Compound  Space group  System  expt.  Method  Result
scheelite-type CaMoO₄  I4₁/a, #88  -  band gap = 3.87 eV (powder, optical band gap)  evGW0@r2SCAN  computed band gap 5.84 eV
monoclinic HgCN₂  P2₁/c, #14  (010) in-plane biaxial strain of -3%  -  OFR2  computed smallest direct gap 1.855 eV